Ca2FeGaO5F (Cc, No. 9) was studied in r2SCAN+U (remark: the magnetic order is undecided), where its largest atomic moment equals 3.38 μB, its magnetisation equals 0.00 T and its lead of parallel spins over the best other order equals -0.4 meV per magnetic atom. LiCrF4 (I4_1md, No. 109) was studied in PBE, where its largest atomic moment equals 2.33 μB, its magnetisation equals 0.53 T and its lead of parallel spins over the best other order equals 1 meV per magnetic atom. Within r2SCAN, ThMn2Ge2 (I4/mmm) is found to have a largest atomic moment of 3.60 μB, a magnetisation of 0.00 T, a size of the spin polarisation at Fermi level of 0.0 % and a lead of parallel spins over the best other order of -135 meV per magnetic atom. As measured, ThMn2Ge2 (phase not stated) has an ordered moment of 1.8 μB (for Mn, 80 K, approximate, common to the compound series, neutron diffraction). Within r2SCAN+U+rVV10, RbFeCl3 (Cmmm, No. 65) is found to have a largest atomic moment of 3.58 μB, a magnetisation of 0.00 T and a lead of parallel spins over the best other order of -65 meV per magnetic atom. In experiments on RbFeCl3 (P63/mmc), the ordered moment is 2 μB (for Fe, 1.6 K, neutron powder diffraction). Within r2SCAN+rVV10, Rb2VRu3As4 (P4_2/mcm, No. 132) (remark: the magnetic order is undecided) is found to have a largest atomic moment of 2.19 μB, a magnetisation of 0.00 T, a size of the spin polarisation at Fermi level of 0.0 % and a lead of parallel spins over the best other order of -2 meV per magnetic atom. Within r2SCAN+U, NaFeO3 (Fd-3m, No. 227) is found to have a largest atomic moment of 2.78 μB, a magnetisation of 0.62 T and a lead of parallel spins over the best other order of 7.6 meV per magnetic atom. Within r2SCAN, ThFe3Ni2 (P6/mmm, No. 191) is found to have a largest atomic moment of 2.73 μB, a magnetisation of 1.06 T, a size of the spin polarisation at Fermi level of 66 % and a lead of parallel spins over the best other order of 8 meV per magnetic atom. europium orthoniobate (I4_1/a, No. 88) was studied in HSE06, where its largest atomic moment equals 5.92 μB, its magnetisation equals 0.91 T and its lead of parallel spins over the best other order equals -1 meV per magnetic atom. Within r2SCAN, Na2Fe(CO3)2 (R-3, No. 148) is found to have a largest atomic moment of 3.45 μB, a magnetisation of 0.00 T and a lead of parallel spins over the best other order of -10 meV per magnetic atom. Within r2SCAN+U, Cr3Sb2AsO12 (Cmmm, No. 65) is found to have a largest atomic moment of 2.42 μB, a magnetisation of 0.00 T and a lead of parallel spins over the best other order of -12 meV per magnetic atom. Nd2CrN3S (P4/nmm, No. 129) was studied in r2SCAN (remark: 4f moments left out), where its largest atomic moment equals 0.81 μB, its magnetisation equals 0.00 T, its size of the spin polarisation at Fermi level equals 0.0 % and its lead of parallel spins over the best other order equals -22 meV per magnetic atom. Within r2SCAN, LiFeGe (Pmmn, No. 59) is found to have a largest atomic moment of 2.74 μB, a magnetisation of 0.71 T and a size of the spin polarisation at Fermi level of 12 %. Within r2SCAN+U, LiCo2O4 (I4_1/amd, No. 141) is found to have a largest atomic moment of 1.02 μB, a magnetisation of 0.00 T and a lead of parallel spins over the best other order of -4 meV per magnetic atom. Within r2SCAN+U, LiCrTcO4 (P4_122, No. 91) is found to have a largest atomic moment of 2.42 μB, a magnetisation of 0.00 T and a lead of parallel spins over the best other order of -75.3 meV per magnetic atom. MnFe2Ir4 (I4/mmm) was studied in r2SCAN, where its largest atomic moment equals 3.53 μB, its magnetisation equals 0.00 T, its size of the spin polarisation at Fermi level equals 0.0 % and its lead of parallel spins over the best other order equals -204 meV per magnetic atom. Within r2SCAN, KCoP (P4/nmm) is found to have a largest atomic moment of 0.48 μB, a magnetisation of 0.00 T, a size of the spin polarisation at Fermi level of 0.0 % and a lead of parallel spins over the best other order of -0.8 meV per magnetic atom.